DFT results

r²SCAN gives Hf2ZrInB (P4/mmm) an occupation n_5p per In atom of 2.6, a mean energy of the filled indium 5p states measured from the Fermi level of -2.27 eV, an occupation n_2p per B atom of 2.6 and a mean energy of the filled boron 2p states measured from the Fermi level of -2.64 eV.
r2SCAN+rVV10 gives Ra2GaGeN (P2_1/m) a Ga-site Vzz of 15.1 ×10²¹ V/m², an asymmetry parameter of the electric field gradient at Ga of 0.64, a size of the Ga NMR quadrupolar coupling CQ of 62.4 MHz, a highest nuclear quadrupole resonance frequency of gallium of 33.3 MHz, a Ge-site Vzz of 4.97 ×10²¹ V/m² and an asymmetry parameter of the electric field gradient at Ge of 0.36.
r²SCAN predicts that Ba2Pd2Ag (C2/c) has an imaginary dielectric function ε2 (interband only) at 0.5 eV of 32, an imaginary dielectric function ε2 (interband only) at 0.75 eV of 29, an imaginary dielectric function ε2 (interband only) at 1 eV of 24, an imaginary dielectric function ε2 (interband only) at 1.25 eV of 19, an imaginary dielectric function ε2 (interband only) at 1.5 eV of 15 and an imaginary dielectric function ε2 (interband only) at 2 eV of 12.
r²SCAN gives Rh4CuGa3 (R-3m) an occupation n_4p per Ga atom of 2.1 and a mean energy of the filled gallium 4p states measured from the Fermi level of -4.20 eV.
r²SCAN predicts that IrTlPbH6 (P3m1) has an electron DOS effective mass of 3.2 m0, a Nc at 300 K of 1.5e+20 cm⁻³, an energy separation between the two lowest conduction bands of 0.83 eV, an effective mass of holes of 2.2 m0, a valence-band density-of-states effective mass of 11 m0 and a NV (300 K) of 8.5e+20 cm⁻³.
r²SCAN gives La2VN2 (C2/m) a V-site Vzz of -10.6 ×10²¹ V/m², an asymmetry parameter of the electric field gradient at V of 1, a size of the V NMR quadrupolar coupling CQ of 13.3 MHz and a highest nuclear quadrupole resonance frequency of vanadium of 2.55 MHz.
r²SCAN predicts that Eu2Si5N8 (Pmn2_1) has a mean Bader effective charge QB of Eu of 1.49 e, a mean Bader effective charge QB of Si of 3.19 e and a mean Bader effective charge QB of N of -2.37 e.
r²SCAN gives Ag3TeS (P-1) a plasma energy ħω_p of 2.78 eV, a Fermi velocity vF (rms) of 5.23 ×10⁵ m/s, a product of resistivity and mean free path of 34.8 ×10⁻¹⁶ Ω m², a minimum plasma energy ħω_p of 0.78 eV, a plasma frequency along the direction where it is highest of 4.51 eV and a ρ0λ along the best axis of 13.4 ×10⁻¹⁶ Ω m².
r²SCAN predicts that HfFe6Ge6 (Immm) has a max. atomic-sphere spin moment ms of 2.51 μB and a min E(other magnetic orders) − min E(altermagnetic orders) of -163 meV per magnetic atom. When HfFe6Ge6 (P6/mmm) is measured, the ordered moment is 1.9 μB (for Fe, powder neutron diffraction at low temperature).
r²SCAN predicts that Sr2Pt4ZnIn3 (P-4m2) has a total DOS at the Fermi energy calculated with SOC of 0.43 per eV per atom.
r²SCAN gives K2Nd(NO3)5·2H2O (Fdd2) a C44 of 9.6 GPa, a C55 of 6.8 GPa and a C66 of 12.2 GPa.
r²SCAN gives PdPt5 (Cmmm) an E_f of 0.00 eV per atom.
r²SCAN gives Li13Sn5 (P-3m1) an imaginary dielectric function ε2 (interband only) at 3 eV of 16 and an imaginary dielectric function ε2 (interband only) at 5 eV of 5.1.
HSE06 predicts that Sr2AgWO6 (C2/m) has a largest sphere-integrated Ag moment magnitude of 0.50 μB.
r²SCAN predicts that Ca2Ag5Al5 (Pmmm) has a C11 of 178 GPa, a C12 of 43.9 GPa, a C13 of 50.9 GPa, a C22 of 142 GPa, a C23 of 45.2 GPa and a C33 of 131 GPa.
HSE06 predicts that ZrS2 (R-3m) has a calculated minimum direct energy gap of 2.48 eV and a calculated electronic band gap Eg with SOC included of 1.59 eV. Experiment gives ZrS2 (P-3m1) a band gap of 1.82 eV.